Calculated properties

BaTa2Se6 (P-31m) by SevenNet-l3i5 (machine-learned potential) → elastic constant C44 8.62 GPa, Poisson's ratio (Hill average) 0.386, longitudinal speed of sound in a polycrystal 2.728 km/s, transverse speed of sound in a polycrystal 1.175 km/s, elastic Debye temperature 126.9 K
ZrSiC2 (P3m1) by PBEsol (remark: doubtful) → static dielectric constant 22.4
NaHI2 (I4/mcm) by r2SCAN → mean electron effective mass 0.29 electron masses
ordered Ga0.2Al0.8N (Imm2) by PET-MAD-S 1.6 (machine-learned potential) → volume 10.6 Å³ per atom
SrGa2Te4 (Cccm) by HSE06 → calculated band gap 1.18 eV [observed: SrGa2Te4 (I4/mcm): band gap 0.93 eV (powder, 295 K, diffuse reflectance)]
B3AlP2Sb2 (P3m1) by HSE06 → density of states within about 0.2 eV of the Fermi level 0.150 states/eV per atom
Ag4CuNCl2 (Immm) by PBEsol → lowest optical phonon at the zone centre (negative if imaginary) -62.36 cm⁻¹
Y2C3N6 (C2/m), biaxially strained by -1.5% in the (001) plane by HISS → calculated smallest direct gap 4.309 eV, energy relative to the unstrained cell 3.273 meV/atom, mean in-plane stress, positive in tension -2.843 GPa
ScZrZn2 (Fm-3m) by MACE-MPA-0 (machine-learned potential) → formation energy -0.31 eV per atom
In5GaP5As (Pmm2) by TASK → calculated band gap 1.54 eV
CdLa2VO6 (R-3), in the MgLa2VO6 lattice by HSE06 → calculated band gap 2.73 eV
half-Heusler ZrIrSb by r2SCAN → elastic constant C44 79.71 GPa, Poisson's ratio (Hill average) 0.296, longitudinal speed of sound in a polycrystal 5.010 km/s, transverse speed of sound in a polycrystal 2.697 km/s, elastic Debye temperature 324.2 K [observed: longitudinal speed of sound 4.479 km/s (polycrystal, 97% dense, 295 K, ultrasonic measurement), transverse speed of sound 2.486 km/s (polycrystal, 97% dense, 295 K, ultrasonic measurement), Debye temperature 297 K (polycrystal, 97% dense, from elastic constants, from ultrasonic sound speeds)]